First-principles data

Task: estimate the TASK result for Na3VTe4 [P-43m] (on the lattice of Ag3VTe4).
Answer: hole eff. mass (directional harmonic avg.) 1.376 m0

Q: What does r2SCAN meta-GGA give for NaInHfF6 [P312] (remark: doubtful)?
A: The hole eff. mass (directional harmonic avg.) is 1.874 m0.

Task: estimate the HSE06+D3 result for SiP2O6F2 [P-3] (biaxial ε∥ = -1.5%, (0001) plane) (remark: doubtful).
Answer: hole eff. mass (directional harmonic avg.) 2.713 m0

Task: estimate the optB86b-vdW result for C2H6Hg [P21/c] (remark: doubtful).
Answer: hole eff. mass (directional harmonic avg.) 2.155 m0

Task: estimate the r2SCAN+D3(BJ)-ATM result for La4PtO8 [Cmmm] (pressure: 3 GPa) (remark: doubtful).
Answer: hole eff. mass (directional harmonic avg.) 8.346 m0

Task: estimate the DFT (PBEsol) result for Cs2InBiI6 [R3] (+1.5% shear, axes [1-100] and [0001]) (remark: doubtful: the cells may differ in a second way, such as a distortion that only some of them made, so their differences needn't come from the stated change).
Answer: hole eff. mass (directional harmonic avg.) 0.061 m0, strain-induced change in total energy -1.004 meV atom⁻¹ and shear stress -0.106 GPa

Q: What does mBJ give for MgCN2 [R-3m]?
A: The hole eff. mass (directional harmonic avg.) is 1.334 m0.

Q: What does DFT (PBEsol) give for Te2SeSO8 [Cm] (remark: doubtful)?
A: The hole eff. mass (directional harmonic avg.) is 2.691 m0.

Task: estimate the rev-vdW-DF2 result for AgS2TaO7 [Cmcm].
Answer: hole eff. mass (directional harmonic avg.) 3.653 m0

Task: estimate the optPBE-vdW result for SiH4 [I-43m] (-0.8% biaxial strain in the (111) plane) (remark: doubtful).
Answer: hole eff. mass (directional harmonic avg.) 1.458 m0

Task: estimate the TM result for Sn2HfGeO6 [R3].
Answer: hole eff. mass (directional harmonic avg.) 0.482 m0

Experimentally, unstrained GeS (orthorhombic layered, Pnma) has a hole mass of 1.59 m_e (along b, 77 K, ARPES).
Q: What does optB88-vdW give for orthorhombic GeS [Pnma] (+5.4% shear, axes [100] and [010])?
A: The hole eff. mass (directional harmonic avg.) is 1.029 m0.

Q: What does r2SCAN+rVV10 give for C26H8Br2F14N2O4 [P-1] (remark: doubtful)?
A: The hole eff. mass (directional harmonic avg.) is 4.821 m0.

Q: What does optPBE-vdW give for Na2PtS2 [Immm]?
A: The hole eff. mass (directional harmonic avg.) is 1.219 m0.

Task: estimate the DFT (PBEsol) result for TlVF8 [Amm2] (under uniaxial strain of +2% in the [001] direction, other dimensions fixed) (remark: doubtful).
Answer: hole eff. mass (directional harmonic avg.) 0.915 m0

Q: What does PBEsol+D3 give for C9H7N3OTe [P-1]?
A: The hole eff. mass (directional harmonic avg.) is 2.368 m0.